DFT results

A 2D sheet of GeSnS2Se2 was studied in HSE06, where its E_vac − E_VBM equals 6.3 eV. Within PET-OMat-S (machine-learned potential), Pb3HgSe4 (R-3m) is found to have a second-order elastic constant C11 of 25.05 GPa, a second-order elastic constant C12 of 81.50 GPa, a second-order elastic constant C13 of 37.74 GPa, a second-order elastic constant C33 of 65.76 GPa and a second-order elastic constant C44 of -45.42 GPa. CaTi2O4 (Cmcm) (-1.6% uniaxial strain along [010]) was studied in PBEsol+U, where its near-Fermi-level density of states (DOS, window half-width ≈ 0.4 eV) equals 0.355 states/eV per atom. Within HSE06@PBE, GeSe (P63mc) (at 2 GPa) is found to have a theoretical VBM–CBM gap of 0.9 eV. Experiment gives GeSe (Pnma) at ambient pressure a band gap of 1.13 eV (single crystal, room-temperature absorption).